| formula | space group | system | functional | result | expt. |
|---|---|---|---|---|---|
| Cu2Ga2S3Te | C2 | - | DFT (r2SCAN) | K$_{0}$ 75 GPa | - |
| DyPr$_{4}$Fe$_{25}$ | Cmmm | - | DFT (PBE) | volume 14.9 Å3/atom | - |
| Ti$_{2}$SnHfS$_{8}$ | P3m1 | - | r2SCAN+rVV10 | hole conductivity effective mass (directional harmonic mean) 0.996 m0 | - |
| Hf$_{4}$B$_{3}$C | Pm$\bar{3}$m | - | RPA@r2SCAN | formation enthalpy -0.54 eV atom⁻¹ | - |
| WReS$_{2}$Te$_{2}$ | Cm | - | BEEF-vdW | D(E) averaged from about 0.4 eV below to about 0.4 eV above E$_{F}$ 0.221 states/eV per atom | - |
| Sr4AgAuO6 | Cmcm | at 20 GPa | hybrid DFT (HSE06) | computed energy band gap 2.61 eV | - |
| GaAl$_{3}$B$_{2}$N$_{6}$ | P3m1 | at 10 GPa | DFT (PBEsol) | hole conductivity effective mass (directional harmonic mean) 0.858 m0 | - |
| B2 TiRu | Pm$\bar{3}$m | -1.5% uniaxial strain along [111] | hybrid DFT (HSE06) | volume 14.1 Å3/atom | unstrained TiRu (Pm-3m): volume = 14.42 Å³/atom (diffraction) |